Simulation summary

formula	space group	case	method	remark	result	expt.
intermetallic HfVTa$_4$Nb$_4$	P$\bar{1}$, triclinic	-	PBEsol	-	E$_f$ 0.1 eV/atom	-
zirconium mercury telluride (ZrHgTe$_2$)	R$\bar{3}$m, rhombohedral	-	WC	-	D(E) averaged from about 0.2 eV below to about 0.2 eV above E$_F$ 0.241 states/eV per atom; average v$_F$ 4.210 10⁵ m/s	-
intermetallic PtAuAl$_4$	P4/mmm, tetragonal	-	LDA	doubtful: the k-mesh, or the interpolation on it, may be too coarse	highest Γ-point phonon frequency of the simulation cell 342.2 cm^-1	-
intermetallic PdAuNiSn	P3m1, trigonal	on the lattice of InAuNiSn	HSE06	-	calculated band gap E$_g$ 0.0 eV	-
CaPd2Zn2	I4/mmm	-	HSE12	-	D(E) averaged from about 0.2 eV below to about 0.2 eV above E$_F$ 0.266 states/eV per atom	-
barium silver bismuth telluride (BaAgBiTe$_3$)	P2$_1$/m, monoclinic	-	LDA	-	calculated lowest direct bandgap 0.564 eV	-
intermetallic HfTaMo$_2$	Fm$\bar{3}$m, cubic	-	PBEsol	-	B$_0$ 207 GPa	-
Sc2Te	P63mc	-	LDA	-	average volume per atom 25 Å^3/atom	-
potassium gallium selenide (KGaSe$_2$)	I4/mcm, tetragonal	-	HISS	-	calculated lowest direct bandgap 3.793 eV; orientationally averaged effective hole mass (harmonic average) 0.727 m_0	-
BiGaTeO6	P312	-	PET-OMat-S (machine-learned potential)	-	average volume per atom 13 Å^3/atom	-
Zr2CO	R3m	on the lattice of Ti2CO	PBEsol	-	ρ(300 K) 11 uOhm cm	-
Mg4ZnS3Se2	R3m	-	TM	-	average volume per atom 23 Å^3/atom	-
zirconium zinc carbide (Zr$_2$ZnC)	P6$_3$/mmc, hexagonal	-	SevenNet-0 (machine-learned potential)	-	E$_f$ -0.6 eV/atom	-
CdZn3S3Se	Pmm2	-	SevenNet-l3i5+D3(BJ) (machine-learned potential)	-	B$_0$ 69 GPa	-
BeZn2Te3	P3m1	-	HSE06	-	E$_f$ -0.5 eV/atom	-
Sb2OSe2	C2/m	-	rVV10	-	lowest zone-center optical phonon frequency (negative if imaginary) 38.06 cm^-1	-
lead zinc selenide (PbZn$_4$Se$_5$)	Imm2, orthorhombic	-	PET-OMat-S+D3(BJ) (machine-learned potential)	-	average volume per atom 25 Å^3/atom	-
monoclinic HfO$_2$	-	+3% shear strain between [100] and [010]	PET-OMat-S (machine-learned potential)	-	strain energy per atom 4.239 meV/atom; shear stress σ$_s$ 3.886 GPa	-
YBiS$_2$Se	P2/m, monoclinic	-	HSE06+D3(BJ)	-	average volume per atom 25 Å^3/atom	-
hafnium palladium silicide (Hf$_2$PdSi$_2$)	Immm, orthorhombic	-	vdW-DF2	-	average volume per atom 18 Å^3/atom	-
intermetallic LaAgIn$_2$	R3m, rhombohedral	-	PBEsol	-	isotropic shear modulus μ (Hill approximation) 14.05 GPa; E$_{Hill}$ 39.27 GPa; Poisson's ratio (Voigt–Reuss–Hill average) 0.398; longitudinal acoustic velocity (polycrystalline average) 3.179 km/s; polycrystalline transverse sound velocity 1.310 km/s; Debye temperature (elastic) 152.7 K	-
hafnium germanide (HfGe)	Fm$\bar{3}$m, cubic	-	RPA@r2SCAN	-	E$_f$ -0.6 eV/atom	-
Cd$_6$S$_5$Se	C222, orthorhombic	-	r²SCAN	-	orientationally averaged effective hole mass (harmonic average) 0.331 m_0	-
potassium hafnium iodide (K$_2$HfI$_6$)	R$\bar{3}$, rhombohedral	-	HSE06+D3	without LO-TO splitting	highest-frequency Γ mode without LO–TO splitting 150 cm^-1	-
calcium zinc telluride (CaZn$_5$Te$_6$)	P$\bar{3}$1m, trigonal	-	r²SCAN	-	E$_f$ -0.4 eV/atom	-
intermetallic AuAg	Pmmn, orthorhombic	-	r2SCAN+SOC	-	E$_f$ -0.1 eV/atom	Ag0.5Au0.5 (alloy, Fm-3m): formation enthalpy -0.95 kcal/mol (solid solution)
zirconium oxide (Zr$_3$O)	R$\bar{3}$c, rhombohedral	-	HSE06	-	calculated band gap E$_g$ 0.0 eV	-
AgGaP$_2$Se$_5$S	P1, triclinic	-	r2SCAN+D3(BJ)-ATM+SOC	-	calculated lowest direct bandgap 1.113 eV	-
intermetallic ZrAuIn	F$\bar{4}$3m, cubic	-	HSEsol	without LO-TO splitting	highest-frequency Γ mode without LO–TO splitting 184 cm^-1	-
ZrTiSe$_2$S$_2$	P2/m, monoclinic	-	r2SCAN+D3(BJ)	-	mean bond length at the Se site for 3-fold coordination 2.628 angstrom	-
wurtzite ZnTe	P63mc	-	PET-OMAD-S (machine-learned potential)	-	average volume per atom 28 Å^3/atom	volume 27.59 Å³/atom (diffraction)
intermetallic YTi$_2$	R$\bar{3}$m, rhombohedral	-	HISS+SOC	-	D(E) averaged from about 0.2 eV below to about 0.2 eV above E$_F$ 0.696 states/eV per atom; average v$_F$ 3.062 10⁵ m/s	-